Sn4IrRhBa2 in Amm2
functional: r2SCAN
⟨V_Bader⟩(Ba): 28.0 Å3
⟨V_Bader⟩(Rh): 23.3 Å3
⟨V_Bader⟩(Ir): 26.5 Å3
⟨V_Bader⟩(Sn): 27.2 Å3

C7H8FNO2S in P2_1/c
functional: r2SCAN+rVV10
energy offset between the first and second valence bands: 0.00 eV

PtRuY4 in C2/c
functional: r2SCAN
calculated band gap with SOC: 0.00 eV

CaWO4·2H2O in C2/c
functional: r2SCAN+rVV10
EFG V_zz (Ca): 4.07 ×10²¹ V/m²
Ca quadrupolar asymmetry parameter η_Q: 0.42
magnitude of the Ca quadrupole coupling constant: 4.02 MHz
highest-frequency Ca NQR line: 0.845 MHz
EFG V_zz (W): -8.74 ×10²¹ V/m²
W quadrupolar asymmetry parameter η_Q: 0.77

Y2Hf3Si4 in P21/c
functional: r2SCAN
plasma energy: 2.17 eV
square root of the mean-square Fermi velocity: 2.38 ×10⁵ m/s
bulk resistivity × electron mean free path: 26.8 ×10⁻¹⁶ Ω m²
minimum unscreened plasma frequency: 1.98 eV
largest intraband plasma frequency: 2.27 eV
ρλ along the most favorable axis: 24.7 ×10⁻¹⁶ Ω m²

Ga2YbSe4 in Cccm
functional: r2SCAN+rVV10
shear modulus G: 24.7 GPa
elastic modulus (E): 62.2 GPa
negative ratio of transverse to axial strain: 0.26
D_calc: 6.10 g/cm^3
bulk modulus: 41.4 GPa
universal elastic anisotropy index: 0.84

Pd13Si2 in P-1
functional: r2SCAN
ρ × λ (worst axis): 16.8 ×10⁻¹⁶ Ω m²

C12H8Cl5NO in P-1
functional: r2SCAN + SOC
VB spin splitting: 0.00 meV
spin-splitting parameter α of the valence band: 0.00 eV Å
conduction-band spin splitting: 0.00 meV
conduction-band spin-splitting coefficient α: 0.00 eV Å

NiYCa in Cmcm
functional: r2SCAN
ρ × λ (worst axis): 25.7 ×10⁻¹⁶ Ω m²

Ca3AgAu in Pm
functional: r2SCAN
average QTAIM charge of Ca: 1.23 e
average QTAIM charge of Ag: -1.55 e
average QTAIM charge of Au: -2.15 e

FeNiSb6 in C2/m
functional: HSE06
calculated direct band gap: 0.12 eV
calculated band gap with SOC: 0.00 eV
measured: FeNiSb6 (alloy, Im-3): band gap = 0.16 eV (approximate)

Al5Mn in P6_322
functional: r2SCAN
elastic modulus c11: 172 GPa
elastic modulus c12: 40.8 GPa
elastic modulus c13: 36.0 GPa
elastic modulus c33: 171 GPa
elastic modulus c44: 63.3 GPa

C16H26NiO2S4 in P-1
functional: r2SCAN+rVV10
average QTAIM charge of Ni: 0.58 e
average QTAIM charge of H: 0.01 e
average QTAIM charge of C: 0.08 e
average QTAIM charge of O: -1.14 e
average QTAIM charge of S: 0.02 e

La2InAlO6 in P21/c
functional: r2SCAN
b-axis electron effective mass: 0.55 m₀
conduction-band effective mass normal to the (001) plane: 0.69 m₀
electron mass parallel to the a-axis: 0.84 m₀

AgCu2O2(SO4)2 in C2/m
functional: r2SCAN
EFG V_zz (Ag): -1.64 ×10²¹ V/m²
Ag quadrupolar asymmetry parameter η_Q: 0.09
EFG V_zz (Cu): -16.1 ×10²¹ V/m²
Cu quadrupolar asymmetry parameter η_Q: 0.21
magnitude of the Cu quadrupole coupling constant: 85.6 MHz
highest-frequency Cu NQR line: 43.1 MHz

Pb4Zr2Ta2O13 in P1
functional: r2SCAN
m_h* (33° from b*): 2.0 m₀
hole mass m_h at 40° off the b-axis: 4.4 m₀
hole mass 10° off the a-axis: 6.8 m₀